DFT results

GdYN2 [P4/mmm] was studied in PBEsol, where its computed energy gap equals 0.0 eV.
Within HSE06, a neutral gallium vacancy (site 1 of 2) in Ga₂AlP₃ [P3m1, #156] (calculated in a cell of 24 atoms) (remark: doubtful: the moment doesn't fit the electron count, so bands are partly filled on this k-mesh) is found to have a computed largest eigenvalue gap in the neighborhood of the Fermi level of 1.165 eV, a computed energy gap between occupied and unoccupied states of 0.000 eV, a net μ_spin per cell of 1.5 Bohr magnetons and a largest local spin magnetic moment μ_spin of 0.232 Bohr magnetons.
As measured, Co (P63/mmc) has a saturation moment per atom of 1.71 μB (hexagonal, low temperature). Within PBEsol, hcp Co [P63/mmc] is found to have a magnetic moment per atom of 1.6 Bohr magnetons per atom.
A neutral germanium vacancy (site 2 of 2) in ordered Ge₀.₇₅Si₀.₂₅O₂ [C2, #5] (calculated in a cell of 24 atoms) was studied in r2SCAN+rVV10, where its net μ_spin per cell equals 4 Bohr magnetons and its largest local spin magnetic moment μ_spin equals 0.847 Bohr magnetons.
Experiment gives Al (fcc, Fm-3m) a mean surface energy of 1.1 J/m². Within PBE+D3(BJ), dhcp Al(101̄0) surface (7.4 Å slab) is found to have a surface energy of 1.2 J m-2.
Within AM05, a neutral zirconium self-interstitial in B1 ZrC (calculated in a cell of 54 atoms) is found to have a DOS within ~0.4 eV of E_F of 0.211 states/eV per atom.
TiCrN₂ [P4/mmm, #123] was studied in r²SCAN, where its DOS within ~0.4 eV of E_F equals 0.315 states/eV per atom, its spin polarization near E_F equals -17.18 % and its largest local spin magnetic moment μ_spin equals 2.674 Bohr magnetons.
Within PBEsol, Fe₂CoNi(110) surface [P4/mmm, #123] (6.1 Å slab) (remark: doubtful: the cell's symmetry or starting geometry may have kept it from a lower structure) is found to have a DOS within ~0.2 eV of E_F of 0.950 states/eV per atom, a spin polarization near E_F of -66.61 % and a largest local spin magnetic moment μ_spin of 2.864 Bohr magnetons.
Within r²SCAN, a film with its surfaces parallel to the (110) planes of CdO (with a thickness of about 9 Å) is found to have an electron affinity (EA) of 5.1 eV.
Within MACE-MPA-0 (machine-learned potential), LuScAl₂O₆ [P3̄m1, #164] is found to have a volume per atom of 11 A^3/atom.
N substituting for O in spinel ZnGa2O4 [Fd-3m] (12.5% N) was studied in LDA, where its net μ_spin per cell equals 1 Bohr magnetons and its largest local spin magnetic moment μ_spin equals 0.218 Bohr magnetons.
In the lab, PbTiO3 (P4mm) shows a = 3.904, c = 4.152 Å (tetragonal perovskite, 300 K) and a density of 7.82 g/cm³ (macedonite, tetragonal, natural mineral). Within PBE, tetragonal PbTiO₃ [P4mm, #99] is found to have a lattice parameter a of 3.842 Å, a lattice constant c of 4.759 Å, a crystal density of 7.163 g/cm3, a mean nearest-neighbor separation of 1.993 Å and a mean bond length at the Pb site for 4-fold coordination of 2.488 Å.